Crystal; Space group; Functional; Result; experiment
YbCo4O8; C2/m; r2SCAN+U; "mean Bader charge (Yb) 2.20 e; mean Bader charge (Co) 1.54 e; mean Bader charge (O) -1.04 e"; -
Ag4 Pd1 Pt4; I4/mmm; r2SCAN; "unscreened plasma energy of free electrons 5.68 eV; least unscreened plasma energy over polarisations 5.49 eV; lowest plasmon 22.84 eV; plasmonic quality −ε1/ε2 at 633 nm 0.47; sunlight absorbed by an opaque piece 33 %; daylight through a 10 nm film 25 %"; -
Li5 Mn2 Ni1 O8; C2/m; r2SCAN+U; magnetic moment 0.44 μB per atom; -
Fr2 Np1 O3; Cmc21; r2SCAN+U; formation energy -2.45 eV per atom; -
Al1 La4 Pd12; Im-3m; r2SCAN; "permittivity at 633 nm (ε1) 9.3; permittivity at 633 nm (ε2) 16"; -
O9 Rh1 Sr3 Ti2; P-3m1; r2SCAN; "resistivity times mean free path along worst axis 162 ×10⁻¹⁶ Ω m²; spin polarisation of current -100 %"; -
C30H22; P-1; r2SCAN+rVV10 shifted to the HSE06 gap; "refractive index at 589 nm (at 46° from b) 1.69; refractive index at 589 nm (at 37° from a) 1.98; refractive index at 589 nm (at 29° from c) 2.04"; -
C7H3OClF2; P-1; r2SCAN+rVV10; volume 11.4 Å³ per atom; volume 12.07 Å³/atom (90 K, diffraction)
Nb1 O4 V1; C2/m; r2SCAN+U; "mean Bader charge (Nb) 2.84 e; mean Bader charge (V) 2.01 e; mean Bader charge (O) -1.21 e"; -
cubic antiperovskite Sr3PN; -; HSE06; "calculated least direct gap 1.30 eV; calculated band gap with spin-orbit coupling 1.29 eV"; -
Al3 Hf2 Ni1 Rh2 Ti1; Amm2; r2SCAN; "states at Fermi level with spin-orbit coupling 0.37 per eV per atom; cohesive energy with spin-orbit coupling 5.53 eV/atom"; -
F6 K2 Ti1; P63mc; r2SCAN shifted to the HSE06 gap; "refractive index at 589 nm (across c) 1.52; refractive index at 589 nm (along c) 1.51"; F6 K2 Ti1 (P-3m1): refractive index 1.475 (at 589 nm, in the basal plane, optical microscopy), refractive index 1.456 (powder, at 589 nm, along c, grain immersion in white light)
Y2NiRuAl; Imm2; r2SCAN; "colour CIELAB (L*) 78; colour CIELAB (a*) -1; colour CIELAB (b*) -2; colour CIELAB (C*) 2"; -
KNa2P3O9; P-1; r2SCAN; "nearest neighbours (P–O) 1.48 Å; nearest neighbours (Na–O) 2.34 Å; nearest neighbours (K–O) 2.67 Å"; -
Bi8 K2 Se13; C2/m; r2SCAN+rVV10; electron effective mass 0.21 electron masses; -
Li3 Mn1 Se6 U2; C2/m; r2SCAN; "states at the Fermi level per eV per atom of its element (Mn 3d) 0.093; states at the Fermi level per eV per atom of its element (U 6d) 0.058; states at the Fermi level per eV per atom of its element (U 5f) 0.91; states at the Fermi level per eV per atom of its element (Se 4p) 0.055"; -